Simulation summary

B4 MgO by mBEEF → mean atomic volume 12 Å3/atom; vs experiment: MgO (Fm-3m): volume 9.35 Å³/atom (300 K, diffraction)
NaAgZnS2 in P3m1 by BEEF-vdW → mean atomic volume 21 Å3/atom